PET-OMat-S (machine-learned potential) run on CsCl-type RuV finished: average volume per atom = 14 A^3/atom; vs experiment: volume 13.50 Å³/atom (diffraction)